compound & symmetry & system & theory & remark & V/N [Å³/atom] & observed \\
\hline
Nb2NAsO & P2/m & at 4 GPa & MACE-MPA-0 (machine-learned potential) & doubtful: it relaxed to a cell whose proportions differ from the given one's by over 8% & 18 & - \\
TiO2(B) & C2/m & biaxial ε_∥ = +1.2%, (010) plane & PBEsol & - & 12 & unstrained TiO2 (P42/mnm): volume 10.39 Å³/atom (diffraction) \\
copper zinc tin sulfide Cu2ZnSnS4 & I-4 & [100] axis strained uniaxially by +3% & PBE & - & 21 & unstrained Cu2ZnSnS4 (I-4): volume 20.02 Å³/atom (293 K, diffraction) \\
Ti2Ta3NbN6 & P-6m2 & - & PBEsol & - & 10 & - \\